Computed values

Co5Ga4Al (space group P4/mmm), (110) surface, 6.0 Å film | HSE06 (remark: doubtful: it includes the strain energy of another functional's geometry) | surface formation energy 1.96 J/m2
YMn3Ga4O12 (space group Im-3) | PBEsol (remark: not the ground state) | maximum zone-centre phonon frequency ω_max of the modelled cell 644.8 1/cm | highest spin moment of any atom 3.324 Bohr magnetons | VRH Poisson's ratio 0.298 | polycrystalline longitudinal sound velocity 7.530 km/s | transverse wave speed cT in a polycrystalline solid 4.036 km/s | ΘD (elastic) 624.7 K
Hf2ZrTiN4 (space group P4/mmm) | PBEsol+DMFT | largest lasting magnetic moment of any d shell in the paramagnetic regime 0.219 Bohr magnetons | largest equal-time local magnetic moment of any d shell 1.473 Bohr magnetons
NbRh2Al3 (space group P4/mmm), (110) surface, 6.2 Å film | r2SCAN | calculated electronic band gap 0.00 eV
tetragonal SrTe₃ (space group P4̄2₁m) | r2SCAN | average electron effective mass 0.37 m0
MgY₃N, (10-10) film, about 8 Å thick ({211} on the underlying cubic axes), with La for the outermost Y | PBEsol | calculated electronic band gap 0.00 eV
cubic ZrMnRhGe (space group F4̄3m) | HSE06 | atomic volume 14.6 Å^3/atom
LaLuCu2O5 (space group Cm) | WC (remark: doubtful: it includes the strain energy of another functional's geometry) | formation energy -2.30 eV per atom
cubic RhF₃ (space group Fd3̄m), neutral missing Rh atom, 32-atom cell | LDA | cell spin magnetic moment 2.993 Bohr magnetons | highest spin moment of any atom 0.677 Bohr magnetons
tetragonal Co₂Fe(101) (space group I4/mcm), 6.8 Å film | PBEsol | mean nearest-neighbour (NN) spacing 2.285 angstrom | geometric slab thickness excluding atomic radii 5.673 angstrom | minimum distance between any two atoms 2.262 angstrom
cubic SrLaAuGe (space group F4̄3m) | HSE06 | electronic density of states near the Fermi level (within about 0.4 eV) 0.230 states/eV per atom
orthorhombic Co₈InGaAl₆ (space group Fmmm) | PET-OMat-S (machine-learned potential) | Voigt–Reuss–Hill shear modulus 80.70 GPa | E_Hill 208.7 GPa | maximum zone-centre phonon frequency ω_max of the modelled cell 369.4 1/cm | E_mix (ref. Co₄GaAl₃ and Co₄InAl₃, both Pmmm) 8.073 meV atom⁻¹ | VRH Poisson's ratio 0.293 | polycrystalline longitudinal sound velocity 6.275 km/s
monoclinic AgCdAlTe₃(010) (space group Cm), 8.9 Å film | HSE06 | surface formation energy 0.23 J/m2
monoclinic Lu₂Si₂O₇ (space group P2₁/c), neutral missing Si atom, 44-atom cell | HSE06 | calculated largest energy gap near the Fermi level 3.079 eV | calculated highest occupied to lowest unoccupied eigenvalue gap 2.673 eV | cell spin magnetic moment 4 Bohr magnetons | highest spin moment of any atom 0.920 Bohr magnetons; vs measured: undoped Lu2Si2O7 (C2/m): optical gap = 7.15 eV (10 K, exciton peak in synchrotron VUV luminescence excitation)
TiIrGa5 (space group P4/mmm), Si substituting for Ga (11-fold site), 10% Si | rev-vdW-DF2 | electronic density of states near the Fermi level (within about 0.4 eV) 0.452 states/eV per atom
rhombohedral Ga₄Al₃Sb₇ (space group R3), Ga-site Zn (site 2 of 2), 1 in 8 | HSE06 | calculated largest energy gap near the Fermi level 1.235 eV | calculated highest occupied to lowest unoccupied eigenvalue gap 0.000 eV
rhombohedral NbS₂ (space group R3̄m), sheet, 1 layer | r²SCAN+D3(BJ) | cleaving energy 0.43 J/m2
tetragonal Pd₁₂CuSn₃ (space group P4/mmm) | vdW-DF3-opt2 | electronic density of states near the Fermi level (within about 0.4 eV) 0.712 states/eV per atom
triclinic Ag₂HgGeTeSSe₂ (space group P1) | CAM-B3LYP (remark: doubtful: it includes the strain energy of another functional's geometry) | E_mix (ref. Ag₂HgGeS₂Se₂ and Ag₂HgGeTe₂Se₂, both C2) 8.234 meV atom⁻¹
hexagonal Sc₃IrGa₂Al₃(101̄0) (space group P6̄2m), 5.7 Å film | r2SCAN | electronic density of states near the Fermi level (within about 0.2 eV) 1.054 states/eV per atom
orthorhombic Ag₂TlAsS₄(010) (space group I222), 13.6 Å film | r2SCAN | mean nearest-neighbour (NN) spacing 2.400 angstrom | geometric slab thickness excluding atomic radii 12.93 angstrom | minimum distance between any two atoms 2.151 angstrom
BaBiS2F (space group P4/nmm) | SevenNet-l3i5 (machine-learned potential) | atomic volume 25.4 Å^3/atom
Cs3RbSc4S8 (space group R3m) | MACE-MPA-0 (machine-learned potential) | formation energy -1.67 eV per atom
trigonal ScPbIO₆ (space group P312), neutral Cu interstitial defect, 27-atom cell, from the pure elements | WC (remark: doubtful: it includes the strain energy of another functional's geometry) | defect formation enthalpy ΔHf -0.03 eV